[PBEsol] As2CCa3V in P-6m2: density of states within about 0.2 eV of the Fermi level = 0.575 states/eV per atom, spin polarisation near the Fermi level = 23.67 %, largest spin moment on one atom = 1.881 μB
[PBE] AgIn4Ni6Pd in Pmm2: lattice constant a = 4.432 Å, lattice constant b = 5.185 Å, lattice constant c = 8.868 Å, density = 8.357 g/cm³, mean distance to the nearest neighbour = 2.569 Å, shortest distance from In to its first shell of neighbours = 2.589 Å
[BLYP] AlAuTe2 in P3m1: volume = 35.5 Å³/atom
[PBEsol] GeN4SiZn2 in P2_1, -3% biaxial strain in the (001) plane: computed band gap = 2.90 eV
[PBEsol] CoCs2F6Na in Fm-3m: magnetic moment = 0.40 μB/atom
[PBE] NiSi4Ti in Amm2, at 4 GPa: volume = 13.1 Å³/atom
[PBE] Mn3SiTi2 in P6_3/mmc: lattice constant a = 4.765 Å, lattice constant c = 7.794 Å
[PBE] Ti2InCN2 in Cm: computed band gap = 0.00 eV
[PBEsol] ScTe2Tl in I4/mcm (remark: doubtful: the cell is unstable against strain in DFT): elastic constant C11 = 35.39 GPa, elastic constant C12 = 13.18 GPa, elastic constant C13 = 16.21 GPa, elastic constant C33 = 66.03 GPa, elastic constant C44 = -6.30 GPa
[LDA] hcp Ag in P63/mmc, -3% biaxial strain in the (0001) plane: volume = 15.6 Å³/atom [experiment: unstrained Ag (P63/mmc): volume = 17.81 Å³/atom (diffraction)]
[PBEsol] Co2FeIn in Fm-3m, on the lattice of Co2FeAl (remark: doubtful): density of states within about 0.2 eV of the Fermi level = 0.335 states/eV per atom, spin polarisation near the Fermi level = 17.13 %
[PBEsol] Cd4S2SeTe in R3m, -2% biaxial strain in the (0001) plane: energy relative to the unstrained cell = 6.453 meV/atom, mean in-plane stress, positive in tension = -1.743 GPa
[MEAM (force field)] CoFe2MnNi8 in Pmm2: bulk modulus = 185 GPa
[rigid-ion Morse (force field)] Ba2O12Ti3Zr2 in R-3, +3% uniaxial strain along [11-20]: energy relative to the unstrained cell = 3.742 meV/atom, uniaxial stress, positive in tension = 1.750 GPa
[SevenNet-0 (machine-learned potential)] NiFe in Pm-3m: volume = 11.5 Å³/atom [experiment: NiFe (P4/mmm): volume = 11.49 Å³/atom (diffraction)]
[GW (G₀W₀@PBEsol)] A-type O3Sc2: computed smallest direct gap = 5.794 eV [experiment: O3Sc2 (Ia-3): band gap = 6.0 eV (approximate)]